Experimentally, AgY (Pm-3m) has a volume of 23.70 Å³/atom (diffraction). With DFT-PBEsol, we obtain for AgY [Cmcm] a volume of 23.7 Å³ per atom. With PET-OMat-S (machine-learned potential), we obtain for IrSi₂U [Immm] a bulk modulus of 150 GPa. Calculations on C₆H₅BrN₂ [P1̄] (P = 4 GPa) with DFT (LDA) (remark: doubtful) yield a hole mass (harmonic mean over directions) of 4.806 m_e. With r2SCAN+rVV10, we obtain for F₃₄Fe₇Pb₇ [C2/m] (remark: not the ground state) a net magnetic moment of 0.71 μB per atom. Calculations on Fe7Al [I4/mmm] (+3.6% biaxial strain in the (001) plane) with MACE-MPA-0 (machine-learned potential) yield an energy relative to the unstrained cell of 19.62 meV/atom and a mean in-plane stress, positive in tension of 7.151 GPa. Calculations on Pd2SnS6 [C2/m] (on the lattice of Pd2GeS6) with HSE06+D3(BJ) yield a computed band gap of 1.17 eV. With r2SCAN+SOC, we obtain for AlLuPd [Pnma] (-1.5% axial strain in the [001] direction) a density of states within about 0.4 eV of the Fermi level of 0.430 states/eV per atom. Calculations on Co₆Ga₄LiZn [I4/mmm] with SevenNet-l3i5 (machine-learned potential) yield a volume of 11.8 Å³ per atom. Calculations on Al₄Ni₃Ru₂Ti [P4mm] with r2SCAN+rVV10 (remark: doubtful: it includes the strain energy of another functional's geometry) yield a formation energy of -0.71 eV per atom. With r2SCAN+D3(BJ), we obtain for As₄Pt₄Zr₃ [I4̄2m] (at the lattice parameters of Zr₃Pt₄Sb₄) (remark: doubtful) a hole mass (harmonic mean over directions) of 0.342 m_e. Calculations on BaBi2HfO6 [R3] with DD-r2SCANH yield a computed band gap of 4.52 eV. Calculations on Ag8Li [P-3m1] (-2.25% uniaxial strain along [0001]) with LAK yield a density of states within about 0.2 eV of the Fermi level of 0.262 states/eV per atom.